DFT results

At the rev-vdW-DF2 level, W₂Ta₂Se₅Te₃ (P3m1) shows a lattice parameter along the a axis of 3.461 angstrom, a c-axis lattice parameter of 26.69 angstrom, a density ρ of 9.042 g/cc, an average nearest-neighbor distance of 2.627 angstrom, a shortest bond length from Se to its first coordination sphere of 2.568 angstrom and a longest Se–neighbour distance in the first coordination sphere of 2.609 angstrom.
At the LAK level, PtRuS₄ (Cmmm) (same cell size and shape as RuSnS₄) shows an electronic DOS in a window of about ±0.2 eV centered on the Fermi energy of 0.935 states/eV per atom.
At the PET-OMat-S (machine-learned potential) level, In₃Ag₅Sb₄ (Pmm2) ([001]–[010] shear strain: +1.8%) shows a strain energy of 0.401 meV atom⁻¹ and a shear stress of 0.258 GPa.
At the PBE level, ScLiS₂ (R3m) shows an E_f of -1.52 eV per atom.
According to PET-OMAD-S+D3(BJ) (machine-learned potential), GaInTe₂ (R3m) has a c44 of 15.04 GPa.
At the rVV10+U level, BiSbCr₂O₆ (R3) shows a largest local spin magnetic moment μ_spin of 3.006 Bohr magnetons.
In the lab, BaSi (Cmcm) shows a volume of 30.97 Å³/atom (diffraction). According to PET-OMat-S (machine-learned potential), BaSi (Cmcm) has a V/N of 32.0 A^3/atom.
According to LDA, MoTi₄N₅ (P-6m2) has a V/N of 9.4 A^3/atom.
At the PBE level, Ga₃In₄PAs₆ (R3m) (uniaxially strained by -1.5% along [0001], zero transverse strain) shows a calculated E_gap of 0.00 eV.
According to GW (G0W0 from PBE), NaNO₃ (R32) ([1-100]–[0001] shear strain: +6.75%) has a calculated smallest valence-to-conduction band gap at the same k-point of 7.829 eV.
At the RPBE level, SnAuAg₂ (P3m1) shows an electronic DOS in a window of about ±0.2 eV centered on the Fermi energy of 0.326 states/eV per atom and an avg. Fermi velocity v_F of 10.55 10⁵ m/s.
According to PBE, a freestanding sheet of HgSiCSe (remark: doubtful) has a workfunction of 4.03 eV.